DFT (r2SCAN) gives Cd substituting for In in Ti2InN in P63/mmc (1 in 8) a lattice parameter a of 3.074 angstrom, a c of 13.99 angstrom, a mean dopant–neighbour distance over the 12 closest atoms of 3.028 angstrom and a relative change in volume per atom of 0.053 %.
DFT (r2SCAN) predicts that tetragonal MoPd12Sn3 in #123 has a lattice parameter a of 3.977 angstrom and a c of 15.93 angstrom.
DFT (r2SCAN) predicts that Ta at the Ti position (12-fold site) in tetragonal Ti5Se4 in #87 (1 in 15) has a lattice parameter a of 9.702 angstrom, a c of 3.486 angstrom, a mean dopant–neighbour distance over the 12 closest atoms of 2.803 angstrom and a relative change in volume per atom of 0.166 %.
DFT (PBEsol) gives cubic Mn2RhGa in #216 (remark: not the ground state) a lattice parameter a of 5.955 angstrom.
DFT (r2SCAN) gives Pt substituting for Ag (next to 11 Ag and 1 Al) in Ag6Al in C2/m (1 in 24) a lattice parameter a of 9.089 angstrom, a b of 4.119 angstrom, a c of 6.369 angstrom, a mean dopant–neighbour distance over the 12 closest atoms of 2.875 angstrom and a relative change in volume per atom of -0.488 %.
hybrid DFT (HSE06) gives monoclinic Sr2Bi2O2Te3 in #12 a lattice parameter a of 14.46 angstrom, a b of 4.284 angstrom, a c of 9.752 angstrom, a theoretical density of 6.520 g cm⁻³, a mean nearest-neighbour distance of 2.521 angstrom and a cell angle beta (conventional cell) of 121.8 deg.
DFT (r2SCAN) predicts that tetragonal Y5NiSe4 in #87 has a lattice parameter a of 9.075 angstrom, a c of 5.793 angstrom, a theoretical density of 5.702 g cm⁻³, a mean nearest-neighbour distance of 2.766 angstrom and a minimum atomic pair distance r_min of 2.658 angstrom.
DFT (r2SCAN) gives Li at the Ga position (8-fold site) in tetragonal CaRhGa3 in #107 (1 in 15) a lattice parameter a of 4.239 angstrom, a c of 10.60 angstrom, a mean dopant–neighbour distance over the 8 closest atoms of 2.776 angstrom and a relative change in volume per atom of 0.000 %.
hybrid DFT (HSE06) gives monoclinic Sr2VN3 in #15 a lattice parameter a of 5.696 angstrom, a b of 10.97 angstrom, a c of 12.26 angstrom, a theoretical density of 4.651 g cm⁻³, a mean nearest-neighbour distance of 2.056 angstrom and a cell angle beta (conventional cell) of 90.56 deg. When it is measured, a = 5.71, b = 10.952, c = 12.288 Å (powder X-ray diffraction, on the paper's own axes).
DFT (PBEsol) predicts that Cu at the Pd position (site 3 of 3) in trigonal Fe3Co4Pd3 in #156 (16.7% Cu) has a lattice parameter a of 2.589 angstrom, a c of 20.84 angstrom, a mean dopant–neighbour distance over the 12 closest atoms of 2.567 angstrom and a relative change in volume per atom of -1.386 %.
DFT (r2SCAN) predicts that P at the N position in hexagonal Zr5Ge3N in #193 (1 in 4) has a lattice parameter a of 8.024 angstrom, a c of 5.761 angstrom, a mean dopant–neighbour distance over the 6 closest atoms of 2.539 angstrom and a relative change in volume per atom of 2.503 %.
DFT (r2SCAN) gives B at the N position (next to 6 Mo) in trigonal NbMo2CrN4 in #156 (1 in 16) a lattice parameter a of 2.837 angstrom, a c of 11.21 angstrom, a mean dopant–neighbour distance over the 6 closest atoms of 2.183 angstrom and a relative change in volume per atom of 0.791 %.
DFT (r2SCAN) predicts that In at the Ge position in tetragonal LaIr2SnGe in #129 (1 in 8) has a lattice parameter a of 4.437 angstrom, a c of 10.48 angstrom, a mean dopant–neighbour distance over the 4 closest atoms of 2.649 angstrom and a relative change in volume per atom of 0.869 %.
DFT (r2SCAN) gives tetragonal VPd2Au2 in #139 a lattice parameter a of 2.791 angstrom and a c of 19.99 angstrom.
DFT (r2SCAN) predicts that Ca2AuCu3Ge4 in P-4m2 has a lattice parameter a of 4.186 angstrom and a c of 10.28 angstrom.
DFT (r2SCAN) predicts that Pb at the Sn position in hexagonal LaAg2Sn in #194 (1 in 8) has a lattice parameter a of 4.823 angstrom, a c of 9.638 angstrom, a mean dopant–neighbour distance over the 6 closest atoms of 2.999 angstrom and a relative change in volume per atom of 0.451 %.